Calculated properties

According to DD-RSH-CAM, trigonal Sc3InAl2N6 (space group P-3m1) has a calculated smallest direct gap of 3.699 eV.
At the DD-RSH-CAM level, tetragonal ZnAl2SnN4 (space group I-42m) shows a calculated smallest direct gap of 3.430 eV.
According to HISS, rhombohedral PbGe4SiN8 (space group R3m) has a calculated smallest direct gap of 2.572 eV.
According to HSEsol, GaAl2N3 (space group Immm) has a calculated smallest direct gap of 4.202 eV. In the lab, GaAl2N3 (alloy, P63mc) shows a band gap of 4.87 eV (film, optical transmittance and reflectance).
At the HSE12 level, SrCaF4 (space group R-3m) shows a calculated smallest direct gap of 9.815 eV.
According to TM, trigonal Tl2Ga2S3Te (space group P3m1) (external pressure of 2 GPa) has a calculated smallest direct gap of 0.278 eV.
At the HSE06 level, rhombohedral MgCd4S2Se3 (space group R3m) shows a calculated smallest direct gap of 1.829 eV.
At the evGW0@r2SCAN level, InAlN2 (space group R3m) shows a calculated smallest direct gap of 1.933 eV. Experimentally, Al0.5In0.5N (alloy, wurtzite, P63mc) has an optical gap of 2.56 eV (film, sputtered on sapphire, degenerate n-type 10^20-10^21 cm-3, Burstein-Moss shifted).